First-principles data

Compound & Space group & Functional & Optical dielectric constant calculated with r2SCAN & experimental value \\
\hline
eulytite-type Bi$_4$Ge$_3$O$_{12}$ & - & DFT (r2SCAN) & 4.20 & electronic permittivity 4.33 (at room temperature, by infrared reflectivity, on a single crystal) \\
monoclinic CuGaTeS & No. 9 & DFT (r2SCAN) & 9.73 & - \\
triclinic Ba$_3$Ga$_4$O$_9$ & No. 2 & DFT (r2SCAN) & 3.23 & - \\
tetragonal AgIn$_2$SbTe$_2$ & No. 119 & DFT (r2SCAN) & 12.89 & - \\
tetragonal ordered CdSe$_{0.5}$S$_{0.5}$ & No. 122 & DFT (r2SCAN) & 6.01 & - \\
wurtz-stannite Ag$_2$CdGeS$_4$ & - & DFT (r2SCAN) & 6.28 & - \\
Cu2ZnIn2S5 & C2221 & DFT (r2SCAN) & 7.81 & - \\
MgTa2O6 & Pbcn & DFT (r2SCAN) & 4.19 & - \\
Sb8Se3S9 & P-1 & DFT (r2SCAN) & 12.04 & - \\
monoclinic KLuW$_2$O$_8$ & No. 15 & DFT (r2SCAN) & 4.14 & - \\
orthorhombic Ta$_3$N$_5$ & - & DFT (r2SCAN) & 9.41 & - \\
trigonal SrAg$_2$Se$_2$ & No. 164 & DFT (r2SCAN) & 7.06 & - \\
monoclinic MgCrO$_4$ & No. 12 & DFT (r2SCAN) & 3.38 & - \\
NdAsO4 & P21/c & DFT (r2SCAN) & 3.57 & - \\
orthorhombic CdSiN$_2$ & No. 26 & DFT (r2SCAN) & 5.49 & - \\
triclinic ordered Hf$_{0.75}$Ti$_{0.25}$O$_2$ & No. 2 & DFT (r2SCAN) & 5.04 & - \\
orthorhombic AgZnGaSe$_3$ & No. 20 & DFT (r2SCAN) & 7.35 & - \\
rhombohedral Ba$_3$Ta$_2$O$_8$ & No. 166 & DFT (r2SCAN) & 3.46 & - \\
Hf7ZrO16 & I-4m2 & DFT (r2SCAN) & 4.77 & - \\
monoclinic Cs$_2$SiS$_3$ & No. 12 & DFT (r2SCAN) & 3.27 & - \\
Ga2GeTe & I-42d & DFT (r2SCAN) & 14.06 & - \\
orthorhombic Mg$_2$CdTeSe$_2$ & No. 36 & DFT (r2SCAN) & 5.16 & - \\
rhombohedral ZnTiF$_6$ & No. 148 & DFT (r2SCAN) & 2.54 & - \\
tetragonal ordered Cs$_{0.5}$Li$_{0.5}$Cl & No. 129 & DFT (r2SCAN) & 2.54 & - \\
triclinic FeSi$_4$P$_4$ & No. 1 & DFT (r2SCAN) & 14.65 & - \\
orthorhombic Zn$_2$SiO$_4$ & No. 61 & DFT (r2SCAN) & 3.19 & - \\
orthorhombic K$_2$AgVSe$_4$ & No. 70 & DFT (r2SCAN) & 5.48 & - \\
monoclinic AgIn$_2$AsSe$_2$ & No. 9 & DFT (r2SCAN) & 10.58 & - \\
monoclinic Ga$_2$Sn$_2$O$_7$ & No. 14 & DFT (r2SCAN) & 3.67 & - \\
trigonal SrBi$_2$O$_6$ & No. 162 & DFT (r2SCAN) & 4.05 & - \\
monoclinic SrBiO$_3$ & - & DFT (r2SCAN) & 6.97 & - \\
monoclinic Y$_2$ZrO$_5$ & No. 15 & DFT (r2SCAN) & 4.17 & - \\